Computed values

Crystal	Symmetry	Method	K0 [GPa]	experimental value
γ-cuprous iodide	-	DFT (r2SCAN)	44	bulk modulus 36.6 GPa (powder, high-pressure neutron diffraction)
Ta5BiO	P4/mmm	r2SCAN+rVV10	172	-
YScTe2	Pmma	DFT (r2SCAN)	65	-
Lu2Hf2O7	C2/m	DFT (r2SCAN)	119	-
CsHf2Zr4As3Te6	C2/m	DFT (PBEsol)	28	-
Bi2RuTe4	R-3m	r2SCAN+rVV10	38	-
HgTaO3	P-4n2	DFT (r2SCAN)	132	-
Sc3Zr3TaN8	R-3m	DFT (r2SCAN)	216	-